First-principles data

Q: What does HSE06 give for Zn₂TeSe (space group I4̄2d, No. 122)?
A: The computed E_g is 2.22 eV.
In the lab, ZnSe0.5Te0.5 (alloy, F-43m) shows a band gap of 2.3 eV.

Q: What does HSE06 give for ZnZrB₄C₁₆N₁₆ (space group P3̄m1, No. 164)?
A: The computed E_g is 0.00 eV.

Q: What does HSE06 give for Na3Ca2BiO6 (space group Fddd)?
A: The computed E_g is 3.33 eV.

Task: estimate the HSE06 result for LiCd2GaS4 (space group Pmn21).
Answer: computed E_g 3.16 eV

Q: What does HSE06 give for Y₂GeTe₄ (space group Fd3̄m, No. 227)?
A: The computed E_g is 1.15 eV.

Q: What does HSE06 give for AgTeO₃ (space group P2₁/m, No. 11)?
A: The computed E_g is 2.71 eV.

Task: estimate the r2SCAN result for CaCd₂ (space group Imma, No. 74).
Answer: computed E_g 0.00 eV

Task: estimate the r2SCAN result for Cu2InGaTe4 (space group I-4).
Answer: computed E_g 0.60 eV
In the lab, Cu2InGaTe4 (alloy, I-42d) shows a band gap of 1.27 eV (film, optical absorption).

Q: What does HSE06 give for La₂HfSe₅ (space group Pnma, No. 62)?
A: The computed E_g is 1.42 eV.

Q: What does G0W0 with spin-orbit coupling give for SiSe (silicon monoselenide) (space group Pnma, No. 62)?
A: The computed E_g is 0.57 eV.

Task: estimate the HSE06 result for CaLaCrMoO₆ (space group Pc, No. 7).
Answer: computed E_g 1.48 eV

Task: estimate the r2SCAN result for La₄RhAu₃ (space group Pmm2, No. 25).
Answer: computed E_g 0.00 eV

Task: estimate the HSE06 result for Si₂SeS (space group Pmc2₁, No. 26).
Answer: computed E_g 0.40 eV

Task: estimate the r2SCAN result for Zr₂Rh (space group I4/mcm, No. 140).
Answer: computed E_g 0.00 eV
Experiment gives Zr2Rh (I4/mcm) a band gap of 0 eV (a metal, no gap).

Q: What does HSE06 give for MgMnTi₂O₆ (space group R3, No. 146)?
A: The computed E_g is 3.67 eV.

Task: estimate the HSE06 result for Cu₂MgSiS₄ (space group I4̄2m, No. 121).
Answer: computed E_g 2.98 eV
In experiments on Cu2MgSiS4 (orthorhombic, Pmn21), the band gap is 3.2 eV.

Task: estimate the r2SCAN result for Ni₅Cu₂Sb (space group I4/mmm, No. 139).
Answer: computed E_g 0.00 eV

Task: estimate the HSE06 result for SmBi₃O₄Cl₄ (space group P4mm, No. 99) (remark: 4f levels left out).
Answer: computed E_g 3.69 eV

Task: estimate the r²SCANh result for Lu8Bi7TaO32 (space group C2).
Answer: computed E_g 2.17 eV

Q: What does HSE06 with spin-orbit coupling give for Zn₂Si₂SbAs₃ (space group C2, No. 5)?
A: The computed E_g is 1.28 eV.

Task: estimate the G0W0 with spin-orbit coupling result for Rb₂TeSe₄ (space group C2/m, No. 12).
Answer: computed E_g 1.94 eV

Task: estimate the an optimally tuned hybrid with spin-orbit coupling result for Ca₂Cd₂P₃ (space group C2/m, No. 12).
Answer: computed E_g 1.24 eV

Task: estimate the HSE06 result for Cu₂InSe₃ (space group Cc, No. 9).
Answer: computed E_g 0.00 eV

Task: estimate the HSE06 result for LaCuS₃ (space group P2₁, No. 4).
Answer: computed E_g 2.21 eV

Q: What does an optimally tuned hybrid with spin-orbit coupling give for Na₂ZnSiO₄ (sodium zinc orthosilicate) (space group Pc, No. 7)?
A: The computed E_g is 7.00 eV.

Task: estimate the HSEsol result for Cd24Be5SnSe30 (space group C2).
Answer: computed E_g 0.97 eV

Q: What does HSE06 give for SrHf(PO4)2 (space group C2/m)?
A: The computed E_g is 6.63 eV.

Q: What does HSE06 give for RhTaO₄ (space group I4₁md, No. 109)?
A: The computed E_g is 2.73 eV.

Q: What does DD-RSH-CAM with spin-orbit coupling give for Ag2Ga2SeS3 (space group C2)?
A: The computed E_g is 2.52 eV.

Task: estimate the r²SCAN+rVV10 result for Li₂ReBr₆ (space group C2/m, No. 12).
Answer: computed E_g 1.77 eV

Task: estimate the DD-RSH-CAM with spin-orbit coupling result for ZnSe (zinc(II) selenide).
Answer: computed E_g 2.98 eV
When it is measured, the band gap is 2.67 eV (300 K, direct).

Task: estimate the GW (G₀W₀@HSE06) result for Hg₄BeSe₅ (space group I4̄, No. 82) (start: HSE06).
Answer: computed E_g 0.84 eV